Ca2AlTaO6 (C2/m) by r²SCAN → electron density of states mass 1.4 m_e, effective density of conduction states at 300 K 4.1e+19 per cm³, distance to the next conduction band 0.14 eV, hole mass 1.8 m_e, hole density of states mass 3.6 m_e, effective density of valence states at 300 K 1.7e+20 per cm³
Y8RhPd2 (C2/m) by r²SCAN → elastic constant (C46) 5.2 GPa
La2ZnSi (Imm2) by r²SCAN → electrons per atom (filled shells, Si 3p) 3.1, band centre from the Fermi level (filled shells, Si 3p) -2.12 eV
tetragonal UMn2CeO8 (I-4) by r²SCAN+U → sizes of spin moments (with spin-orbit coupling, Mn) 3.23 μB, sizes of spin moments (with spin-orbit coupling, U) 0.23 μB, net spin moment (with spin-orbit coupling) 7.99 μB per formula unit
PtS2Cl2 (C2/m) by HSE → calculated band gap 1.44 eV
monoclinic TiAg3Br2F6 (C2/m) by r²SCAN → plasma frequency 1.17 eV, rms Fermi velocity 1.49 ×10⁵ m/s, resistivity times mean free path 60.2 ×10⁻¹⁶ Ω m², lowest plasma frequency 0.81 eV, highest plasma frequency 1.45 eV, resistivity times mean free path along best axis 40.9 ×10⁻¹⁶ Ω m²
orthorhombic Mg2HF3 (Amm2) by r²SCAN shifted to the HSE06 gap → onset of direct absorption at 1 per μm 7.29 eV, calculated onset above band gap 0.00 eV, onset of direct absorption at 10 per μm 7.80 eV, direct absorption at 589 nm 0.00 per μm, efficiency of an ideal solar cell 0.5 μm thick by direct absorption 0.0 %
monoclinic C12H18O5 (Pc) by r²SCAN+rVV10 → mean Bader charge (C) 0.36 e, mean Bader charge (H) 0.09 e, mean Bader charge (O) -1.18 e
Ca2IrZn6 (P-3m1) by r²SCAN → mean Bader charge (Ca) 1.37 e, mean Bader charge (Ir) -1.51 e, mean Bader charge (Zn) -0.21 e
orthorhombic OsUCsO6 (Imma) by r²SCAN → electron mass (along c) 1.7 m_e, electron mass (along a) 3.2 m_e, electron mass (along b) 6.1 m_e
Ca2Rh5InGa2 (P4/mbm) by r²SCAN → states at the Fermi level per eV per atom of its element (Ca 3d) 0.16, states at the Fermi level per eV per atom of its element (Rh 4d) 0.43, states at the Fermi level per eV per atom of its element (In 5s) 0.015, states at the Fermi level per eV per atom of its element (In 5p) 0.34, states at the Fermi level per eV per atom of its element (Ga 4s) 0.017, states at the Fermi level per eV per atom of its element (Ga 4p) 0.28
MnIn2O4 (Fd-3m) by HSE → calculated least direct gap 2.38 eV
rhombohedral RuV3Hf2 (R-3m) by r²SCAN → electrons per atom (filled shells, Hf 5d) 3.1, band centre from the Fermi level (filled shells, Hf 5d) -1.45 eV, electrons per atom (filled shells, V 3d) 3.9, band centre from the Fermi level (filled shells, V 3d) -1.23 eV, electrons per atom (filled shells, Ru 4d) 7.3, band centre from the Fermi level (filled shells, Ru 4d) -2.78 eV
monoclinic Cu5Pt6Mn (P2/m) by r²SCAN → states at Fermi level with spin-orbit coupling 0.55 per eV per atom, cohesive energy with spin-orbit coupling 4.72 eV/atom
trigonal InMnMoC (P-3m1) by r²SCAN → states at the Fermi level per eV per atom of its element (Mo 4d) 0.61, states at the Fermi level per eV per atom of its element (Mn 3d) 0.41, states at the Fermi level per eV per atom of its element (In 5s) 0.022, states at the Fermi level per eV per atom of its element (In 5p) 0.11, states at the Fermi level per eV per atom of its element (C 2p) 0.053
triclinic SbO5S (P-1) by r²SCAN → bulk modulus 50 GPa
triclinic C12H14Cl4N2O2U (P-1) by r²SCAN+rVV10 → volume 11.9 Å³ per atom [experiment: volume = 12.52 Å³/atom (298 K, diffraction)]
rhombohedral PaSc3K3S8 (R-3m) by r²SCAN+rVV10 → sizes of spin moments (with spin-orbit coupling, Pa) 0.74 μB, net spin moment (with spin-orbit coupling) 0.92 μB per formula unit
rhombohedral HfMn3Ba4O12 (R-3m) by r²SCAN+U → electron density of states mass 16 m_e, effective density of conduction states at 300 K 1.6e+21 per cm³, distance to the next conduction band of its spin 0.00 eV, hole mass 3.0 m_e, hole density of states mass 2.4 m_e, effective density of valence states at 300 K 9.6e+19 per cm³
tetragonal AuCu4Sc5 (P4/mmm) by r²SCAN → wavelength (dip in reflectance) 470 nm, reflectance (dip in reflectance) 26 %
orthorhombic TaZr3 (Pmmn) by r²SCAN → elastic constant (C11) 178 GPa, elastic constant (C12) 109 GPa, elastic constant (C13) 70.5 GPa, elastic constant (C22) 133 GPa, elastic constant (C23) 84.7 GPa, elastic constant (C33) 153 GPa
monoclinic BaSe2F10 (C2/c) by r²SCAN+rVV10 → electron mass within layers 3.6 m_e, electron density of states mass 4.4 m_e, effective density of conduction states at 300 K 2.3e+20 per cm³, distance to the next conduction band 0.05 eV, hole mass 3.8 m_e, hole mass within layers 5.0 m_e
monoclinic ScPb2NaCl8 (P2/m) by r²SCAN+rVV10 → hole mass (at 18° from the normal to the ab plane) 0.70 m_e, hole mass (at 18° from a) 2.0 m_e, hole mass (along b) 5.7 m_e
monoclinic Cu2Ba5 (C2/c) by r²SCAN → resistivity times mean free path along worst axis 51.2 ×10⁻¹⁶ Ω m², spin polarisation of current 1 %